Calculated properties

Compound, Symmetry, Case, experimental value, Theory, Theoretical band gap [eV]
ordered AlP0.5Sb0.5, "P-4m2, No. 115", under uniaxial strain of -0.75% in the [001] direction, -, LAK, 1.24
zinc-blende ZnS, F-43m, "-3% biaxial strain in the (001) plane, other dimensions held", "unstrained ZnS (sphalerite, F-43m): band gap = 3.6 eV", GW (G0W0 from PBE), 3.64
fluorite-type BaF2, -, under uniaxial strain of +2.4% in the [001] direction, unstrained BaF2 (Fm-3m): band gap = 10.5 eV, GW (G0W0 from LDA), 9.94
zinc-blende AlP, "F-43m, No. 216", -4.5% (001) biaxial strain, "unstrained AlP (F-43m): band gap = 2.5 eV (4 K, excitonic edge of the indirect gap)", GGA-PBE, 1.22
rock-salt NaBr, Fm-3m, -1% biaxial strain in the (110) plane, unstrained NaBr (Fm-3m): band gap = 7.7 eV (single crystal), HSE, 5.28
SnAs, "I4mm, No. 107", at the lattice parameters of SnP, -, r²SCAN, 0.00
Ag, Fm-3m, +1.5% shear strain between [110] and [001], "unstrained Ag (Fm-3m): band gap = 0 eV (a metal, no gap)", AM05, 0.00
Ca3SiN, "Pm-3m, No. 221", at the lattice parameters of Ca3GeN, -, PW91, 0.00
NbW3, P4/mmm, -, -, LDA, 0.00
KO3Cl phase II, "R3m, No. 160", -, KO3Cl (P21/m): band gap = 8.0 eV (reflection and photoemission yield spectra), GGA-PBE, 5.19
MoRu2, "I4/mmm, No. 139", -, -, r2SCAN+SOC, 0.00
anatase TiO2, I41/amd, -, "band gap = 3.2 eV (anatase, bulk value)", GGA-PBEsol, 2.08